Q: What does r²SCAN give for delafossite AlAuO<sub>2</sub> (No. 166) (temperature: 300)?
A: The r2SCAN Boltzmann-transport lattice thermal conductivity κ<sub>l</sub> along the best-conducting direction at 300 K is 40.69 W/(m·K), the isotropic average of the lattice thermal conductivity tensor at 300 K without isotopic disorder (phonon Boltzmann equation, r2SCAN meta-GGA) is 38.91 W/(m·K), the Γ<sub>4ph</sub>/Γ<sub>total</sub> of heat-carrying phonons at 300 K (r2SCAN, BTE) is 12.0 %, the thermal-conductivity-weighted median phonon mean free path at 300 K from r2SCAN BTE calculations is 47.6 nm, the aa component of the lattice thermal conductivity tensor at 300 K (BTE with r2SCAN force constants) is 40.69 W/(m·K) and the κ<sub>lat</sub>,b (300 K, BTE, r2SCAN) is 40.69 W/(m·K).

Q: What does r²SCAN+rVV10 give for 2H-WS<sub>2</sub> (No. 194) (temperature: 300)?
A: The r2SCAN Boltzmann-transport lattice thermal conductivity κ<sub>l</sub> along the best-conducting direction at 300 K is 201.76 W/(m·K), the isotropic average of the lattice thermal conductivity tensor at 300 K without isotopic disorder (phonon Boltzmann equation, r2SCAN meta-GGA) is 185.79 W/(m·K), the Γ<sub>4ph</sub>/Γ<sub>total</sub> of heat-carrying phonons at 300 K (r2SCAN, BTE) is 4.4 %, the thermal-conductivity-weighted median phonon mean free path at 300 K from r2SCAN BTE calculations is 371.0 nm, the aa component of the lattice thermal conductivity tensor at 300 K (BTE with r2SCAN force constants) is 201.76 W/(m·K) and the κ<sub>lat</sub>,b (300 K, BTE, r2SCAN) is 201.76 W/(m·K).
In the lab, WS2 (P63/mmc) shows a thermal conductivity of 124 W/(m K) (in the basal plane, 295 K).

Q: What does r²SCAN give for MnCrV<sub>2</sub>Si (No. 160) (temperature: 300) (remark: without scattering by spins)?
A: The r2SCAN Boltzmann-transport lattice thermal conductivity κ<sub>l</sub> along the best-conducting direction at 300 K is 66.86 W/(m·K), the isotropic average of the lattice thermal conductivity tensor at 300 K without isotopic disorder (phonon Boltzmann equation, r2SCAN meta-GGA) is 70.02 W/(m·K), the aa component of the lattice thermal conductivity tensor at 300 K (BTE with r2SCAN force constants) is 66.86 W/(m·K), the κ<sub>lat</sub>,b (300 K, BTE, r2SCAN) is 66.86 W/(m·K) and the κ<sub>L</sub> along c at 300 K (r2SCAN-BTE) is 63.43 W/(m·K).

Task: estimate the r²SCAN result for In<sub>5</sub>YN<sub>6</sub> (No. 157) (temperature: 300, grain: 50).
Answer: r2SCAN Boltzmann-transport lattice thermal conductivity κ<sub>l</sub> along the best-conducting direction at 300 K 55.87 W/(m·K), isotropic average of the lattice thermal conductivity tensor at 300 K without isotopic disorder (phonon Boltzmann equation, r2SCAN meta-GGA) 50.78 W/(m·K), Γ<sub>4ph</sub>/Γ<sub>total</sub> of heat-carrying phonons at 300 K (r2SCAN, BTE) 6.0 %, thermal-conductivity-weighted median phonon mean free path at 300 K from r2SCAN BTE calculations 119.4 nm, aa component of the lattice thermal conductivity tensor at 300 K (BTE with r2SCAN force constants) 47.86 W/(m·K) and κ<sub>lat</sub>,b (300 K, BTE, r2SCAN) 47.86 W/(m·K)

Task: estimate the r²SCAN result for Mg<sub>3</sub>K<sub>6</sub>As<sub>4</sub>S<sub>14</sub> (No. 199) (temperature: 300).
Answer: r2SCAN Boltzmann-transport lattice thermal conductivity κ<sub>l</sub> along the best-conducting direction at 300 K 0.47 W/(m·K), isotropic average of the lattice thermal conductivity tensor at 300 K without isotopic disorder (phonon Boltzmann equation, r2SCAN meta-GGA) 0.47 W/(m·K), Γ<sub>4ph</sub>/Γ<sub>total</sub> of heat-carrying phonons at 300 K (r2SCAN, BTE) 14.1 %, thermal-conductivity-weighted median phonon mean free path at 300 K from r2SCAN BTE calculations 19.6 nm, aa component of the lattice thermal conductivity tensor at 300 K (BTE with r2SCAN force constants) 0.47 W/(m·K) and κ<sub>lat</sub>,b (300 K, BTE, r2SCAN) 0.47 W/(m·K)

Q: What does r²SCAN give for PtPdS<sub>2</sub> (No. 47) (temperature: 300)?
A: The r2SCAN Boltzmann-transport lattice thermal conductivity κ<sub>l</sub> along the best-conducting direction at 300 K is 67.78 W/(m·K), the isotropic average of the lattice thermal conductivity tensor at 300 K without isotopic disorder (phonon Boltzmann equation, r2SCAN meta-GGA) is 55.52 W/(m·K), the Γ<sub>4ph</sub>/Γ<sub>total</sub> of heat-carrying phonons (r2SCAN, 300 K) is 9 %, the thermal-conductivity-weighted median phonon mean free path at 300 K from r2SCAN BTE calculations is 145.1 nm, the aa component of the lattice thermal conductivity tensor at 300 K (BTE with r2SCAN force constants) is 43.71 W/(m·K) and the κ<sub>lat</sub>,b (300 K, BTE, r2SCAN) is 67.78 W/(m·K).

Task: estimate the r²SCAN+rVV10 result for Au<sub>2</sub>SbAsTe<sub>2</sub> (No. 9) (temperature: 300).
Answer: r2SCAN Boltzmann-transport lattice thermal conductivity κ<sub>l</sub> along the best-conducting direction at 300 K 3.56 W/(m·K), isotropic average of the lattice thermal conductivity tensor at 300 K without isotopic disorder (phonon Boltzmann equation, r2SCAN meta-GGA) 2.70 W/(m·K), Γ<sub>4ph</sub>/Γ<sub>total</sub> of heat-carrying phonons at 300 K (r2SCAN, BTE) 8.4 %, thermal-conductivity-weighted median phonon mean free path at 300 K from r2SCAN BTE calculations 49.3 nm, aa component of the lattice thermal conductivity tensor at 300 K (BTE with r2SCAN force constants) 3.25 W/(m·K) and κ<sub>lat</sub>,b (300 K, BTE, r2SCAN) 1.48 W/(m·K)

Task: estimate the r²SCAN+rVV10 result for RhSiSe (No. 14) (temperature: 300, grain: 20).
Answer: r2SCAN Boltzmann-transport lattice thermal conductivity κ<sub>l</sub> along the best-conducting direction at 300 K 28.13 W/(m·K), isotropic average of the lattice thermal conductivity tensor at 300 K without isotopic disorder (phonon Boltzmann equation, r2SCAN meta-GGA) 25.13 W/(m·K), Γ<sub>4ph</sub>/Γ<sub>total</sub> of heat-carrying phonons at 300 K (r2SCAN, BTE) 2.4 %, thermal-conductivity-weighted median phonon mean free path at 300 K from r2SCAN BTE calculations 101.0 nm, aa component of the lattice thermal conductivity tensor at 300 K (BTE with r2SCAN force constants) 21.49 W/(m·K) and κ<sub>lat</sub>,b (300 K, BTE, r2SCAN) 28.13 W/(m·K)

Q: What does r²SCAN+rVV10 give for Be<sub>3</sub>ZnTe<sub>4</sub> (No. 121) (temperature: 300)?
A: The r2SCAN Boltzmann-transport lattice thermal conductivity κ<sub>l</sub> along the best-conducting direction at 300 K is 23.67 W/(m·K), the isotropic average of the lattice thermal conductivity tensor at 300 K without isotopic disorder (phonon Boltzmann equation, r2SCAN meta-GGA) is 25.59 W/(m·K), the Γ<sub>4ph</sub>/Γ<sub>total</sub> of heat-carrying phonons at 300 K (r2SCAN, BTE) is 7.7 %, the thermal-conductivity-weighted median phonon mean free path at 300 K from r2SCAN BTE calculations is 164.9 nm, the aa component of the lattice thermal conductivity tensor at 300 K (BTE with r2SCAN force constants) is 23.67 W/(m·K) and the κ<sub>lat</sub>,b (300 K, BTE, r2SCAN) is 23.67 W/(m·K).

Q: What does r²SCAN give for majindeite (Mo<sub>3</sub>Mg<sub>2</sub>O<sub>8</sub>) (temperature: 300)?
A: The r2SCAN Boltzmann-transport lattice thermal conductivity κ<sub>l</sub> along the best-conducting direction at 300 K is 22.41 W/(m·K), the isotropic average of the lattice thermal conductivity tensor at 300 K without isotopic disorder (phonon Boltzmann equation, r2SCAN meta-GGA) is 19.94 W/(m·K), the Γ<sub>4ph</sub>/Γ<sub>total</sub> of heat-carrying phonons at 300 K (r2SCAN, BTE) is 1.8 %, the thermal-conductivity-weighted median phonon mean free path at 300 K from r2SCAN BTE calculations is 77.2 nm, the aa component of the lattice thermal conductivity tensor at 300 K (BTE with r2SCAN force constants) is 22.41 W/(m·K) and the κ<sub>lat</sub>,b (300 K, BTE, r2SCAN) is 22.41 W/(m·K).

Q: What does r²SCAN give for Ta<sub>2</sub>Bi<sub>4</sub>O<sub>11</sub> (No. 2)?
A: The r2SCAN Boltzmann-transport lattice thermal conductivity κ<sub>l</sub> along the best-conducting direction at 300 K is 1.93 W/(m·K).

Task: estimate the r²SCAN result for CuCo<sub>4</sub>Nb<sub>3</sub>Ti<sub>2</sub>Ge<sub>5</sub> (No. 5).
Answer: r2SCAN Boltzmann-transport lattice thermal conductivity κ<sub>l</sub> along the best-conducting direction at 300 K 19.41 W/(m·K)

Q: What does r²SCAN+rVV10 give for ZnInPS (R3m) (temperature: 300)?
A: The r2SCAN Boltzmann-transport lattice thermal conductivity κ<sub>l</sub> along the best-conducting direction at 300 K is 16.81 W/(m·K), the isotropic average of the lattice thermal conductivity tensor at 300 K without isotopic disorder (phonon Boltzmann equation, r2SCAN meta-GGA) is 15.68 W/(m·K), the Γ<sub>4ph</sub>/Γ<sub>total</sub> of heat-carrying phonons at 300 K (r2SCAN, BTE) is 17.0 %, the thermal-conductivity-weighted median phonon mean free path at 300 K from r2SCAN BTE calculations is 183.2 nm, the aa component of the lattice thermal conductivity tensor at 300 K (BTE with r2SCAN force constants) is 14.73 W/(m·K) and the κ<sub>lat</sub>,b (300 K, BTE, r2SCAN) is 14.73 W/(m·K).

Q: What does r²SCAN give for ZrTiIr2Sb2 (P-4m2) (temperature: 300)?
A: The r2SCAN Boltzmann-transport lattice thermal conductivity κ<sub>l</sub> along the best-conducting direction at 300 K is 16.47 W/(m·K), the isotropic average of the lattice thermal conductivity tensor at 300 K without isotopic disorder (phonon Boltzmann equation, r2SCAN meta-GGA) is 16.02 W/(m·K), the Γ<sub>4ph</sub>/Γ<sub>total</sub> of heat-carrying phonons at 300 K (r2SCAN, BTE) is 4.0 %, the thermal-conductivity-weighted median phonon mean free path at 300 K from r2SCAN BTE calculations is 68.3 nm, the aa component of the lattice thermal conductivity tensor at 300 K (BTE with r2SCAN force constants) is 16.47 W/(m·K) and the κ<sub>lat</sub>,b (300 K, BTE, r2SCAN) is 16.47 W/(m·K).

Q: What does r²SCAN give for behierite (TaBO<sub>4</sub>) (temperature: 300)?
A: The r2SCAN Boltzmann-transport lattice thermal conductivity κ<sub>l</sub> along the best-conducting direction at 300 K is 52.12 W/(m·K), the isotropic average of the lattice thermal conductivity tensor at 300 K without isotopic disorder (phonon Boltzmann equation, r2SCAN meta-GGA) is 46.36 W/(m·K), the Γ<sub>4ph</sub>/Γ<sub>total</sub> of heat-carrying phonons at 300 K (r2SCAN, BTE) is 2.1 %, the thermal-conductivity-weighted median phonon mean free path at 300 K from r2SCAN BTE calculations is 186.8 nm, the aa component of the lattice thermal conductivity tensor at 300 K (BTE with r2SCAN force constants) is 43.24 W/(m·K) and the κ<sub>lat</sub>,b (300 K, BTE, r2SCAN) is 43.24 W/(m·K).

Task: estimate the r²SCAN result for pyrochlore AlF<sub>3</sub> (temperature: 300).
Answer: r2SCAN Boltzmann-transport lattice thermal conductivity κ<sub>l</sub> along the best-conducting direction at 300 K 13.97 W/(m·K), isotropic average of the lattice thermal conductivity tensor at 300 K without isotopic disorder (phonon Boltzmann equation, r2SCAN meta-GGA) 13.97 W/(m·K), Γ<sub>4ph</sub>/Γ<sub>total</sub> of heat-carrying phonons at 300 K (r2SCAN, BTE) 4.2 %, thermal-conductivity-weighted median phonon mean free path at 300 K from r2SCAN BTE calculations 52.9 nm, aa component of the lattice thermal conductivity tensor at 300 K (BTE with r2SCAN force constants) 13.97 W/(m·K) and κ<sub>lat</sub>,b (300 K, BTE, r2SCAN) 13.97 W/(m·K)
In experiments on AlF3 (phase not stated), the thermal conductivity is 0.31 W/(m K) (cross-plane, 0.194-0.544 um film on sapphire).